Calculated properties

| compound | symmetry | system | method | remark | result | observed |
|---|---|---|---|---|---|---|
| Ru | P63/mmc | - | PBE | - | volume 13.8 Å³/atom | - |
| GaIn2SeS3 | P3m1 | uniaxial strain ε = +1.5% along [11-20] | r2SCAN+D3(BJ) | - | unit cell dimension a 3.931 Å; unit-cell parameter c 12.75 Å; ρ_calc 4.561 g/cc; mean distance to the closest neighbouring atom 2.455 Å; smallest first-neighbour distance of sulfur 2.299 Å; maximum distance from S to its first-shell neighbors 2.722 Å | - |
| D03 AlFe3 | - | external pressure of 2.5 GPa | PBEsol | - | volume 11.2 Å³/atom | - |
| SnZrBa2O6 | Fm-3m | +2% (001) biaxial strain, out-of-plane dimension fixed | HSE06@PBE | - | computed energy gap 5.02 eV | unstrained BaZr0.5Sn0.5O3 (alloy, Pm-3m): band gap = 4.2 eV (UV-vis diffuse reflectance at room temperature) |
| Fe3CrO6 | R3 | using the TiFe3O6 cell parameters | vdW-DF-cx | - | magnetic moment 0.75 μB/atom | - |
| MoW3Se8 | Pmm2 | uniaxial strain ε = -1.5% along [010] | PBE+D3(BJ) | - | volume 19.6 Å³/atom | - |
| MoWSe2Te2 | P3m1 | - | SevenNet-l3i5 (machine-learned potential) | doubtful: it includes the strain energy of another functional's geometry | heat of formation -0.38 eV per atom | - |
| Pt2Ge | P63/mmc | - | LDA | - | DOS within ~0.2 eV of EF 0.483 states/eV per atom | - |
| Ga4Pb | P4/nbm | - | WC | - | DOS within ~0.2 eV of EF 0.450 states/eV per atom | - |
| KCuVN2 | P-4m2 | -2% uniaxial strain along [110] | PBEsol | - | magnetic moment 0.14 μB/atom | - |
| InMgLi2 | Fm-3m | - | PBEsol | - | unit cell dimension a 6.629 Å; ρ_calc 3.489 g/cc; mean distance to the closest neighbouring atom 2.870 Å | - |
| Cd5S2SeTe2 | I-4m2 | uniaxial strain ε = -2.4% along [001] | AM05 | - | computed energy gap 0.64 eV | - |
| NaH6TeO6F | R3 | uniaxial strain ε = -1.6% along [0001] | HSE06@PBE | - | computed direct band gap 5.705 eV | - |
| Ga2Sc2YN5 | Imm2 | - | PBEsol | - | effective mass of electrons 0.29 m_0 | - |
| cubic perovskite TaLiO3 | - | - | PBEsol | without LO-TO splitting | maximum zone-center phonon frequency (no LO-TO splitting) 612 1/cm | - |
| SnZnO3 | R3c | uniaxial strain ε = +0.75% along [0001] | rigid-ion Morse (force field) | - | total energy per atom referenced to zero strain 0.475 meV/atom; axial stress under uniaxial loading (tensile positive) 1.834 GPa | - |
| D022 Al3Ti | - | - | PBE | - | DOS within ~0.2 eV of EF 0.446 states/eV per atom; average vF 4.546 10⁵ m/s | - |
| ReNbS4 | P-6m2 | - | rev-vdW-DF2 | - | volume 18.4 Å³/atom | - |
| ZrP2 | Pnma | uniaxial strain ε = -0.5% along [010] | PBEsol | - | total energy per atom referenced to zero strain 0.259 meV/atom; axial stress under uniaxial loading (tensile positive) -0.974 GPa | - |
| Ge2SbAsTe5 | P3m1 | - | rev-vdW-DF2 | - | unit cell dimension a 4.212 Å; unit-cell parameter c 16.90 Å; ρ_calc 6.269 g/cc; mean distance to the closest neighbouring atom 2.957 Å; smallest first-neighbour distance of arsenic 2.869 Å; maximum distance from As to its first-shell neighbors 3.047 Å | - |
| Ca3O2Se | P-3m1 | - | SevenNet-0 (machine-learned potential) | - | elastic tensor component C44 47.81 GPa; isotropic Poisson ratio (VRH) 0.263; longitudinal acoustic velocity (polycrystalline average) 5.724 km s⁻¹; polycrystalline shear wave velocity 3.246 km s⁻¹; Debye temperature ΘD from the average sound velocity 411.1 K | - |
| PbScPBr2 | P-6m2 | - | GW (G0W0 from PBE) | - | computed energy gap 1.61 eV | - |
| Ni4CuIn5 | P4/m | - | vdW-DF | - | heat of formation 0.11 eV per atom | - |
| Ti2NbHfO8 | Pmmm | under biaxial strain of +1% in the (100) plane | PBE | doubtful | DOS within ~0.4 eV of EF 0.319 states/eV per atom; spin polarisation of the electronic states near the Fermi level 19.14 % | - |